DFT results

Compound  measured  Theory  V/N [Å³/atom]
Chevrel-phase NaMo6Se8  volume = 20.66 Å³/atom (300 K, diffraction)  r²SCAN+rVV10  20.9